Computed values

r²SCAN predicts that a Ca substitutional on Mg (CaMg) (site 1 of 5) in trigonal Mg5Zn3O8 (P3m1) (substitution level 1/15) has a lattice constant a of 3.493 Å, a lattice constant c of 17.13 Å, a mean distance from the doped site to its 5 nearest neighbours of 2.223 Å and a change in volume per atom of 1.959 %.
RPA@r²SCAN gives orthorhombic Li9SbAs2 (Immm) an energy of mixing from Li3Sb and Li3As in the Fm-3m structure of 6.529 meV/atom.
mTASK predicts that Au substituting for Mg (site 2 of 3) in Mg3HgZn2S6 (Cm) (1 in 9) has a net spin moment of the cell of 0.994 μB and a largest spin moment on one atom of 0.319 μB.
HSE gives a Co substitutional on Ga (CoGa) in tetragonal Ga2S3 (I4_1md) (substitution level 1/16) a substitution energy of 1.50 eV.
As measured, RbHgSbSe3 (P21/c) has a = 7.758, b = 11.234, c = 8.849 Å (X-ray diffraction, on the paper's own axes). r²SCAN gives monoclinic RbHgSbSe3 (P2_1/c) a lattice constant a of 7.882 Å, a lattice constant b of 11.43 Å, a lattice constant c of 9.009 Å and a β of the conventional cell of 106.6 °.
r²SCAN+SOC predicts that an Al substitutional on Zn (AlZn) in stannite-type Cu2ZnGeSe4 (substitution level 1/4) has a substitution energy of 0.08 eV.
vdW-DF-cx predicts that a neutral Ge monovacancy (VGe) in trigonal Pd6Ge2S (P31m) (pure-element reservoirs, 27-atom supercell) (remark: doubtful: it includes the strain energy of another functional's geometry) has a defect formation energy of 2.04 eV.
GGA-PBEsol predicts that Rb substituting for Ba in BaTiBi3 (P63/mmc) (1 in 6) has a density of states within about 0.4 eV of the Fermi level of 0.653 states/eV per atom.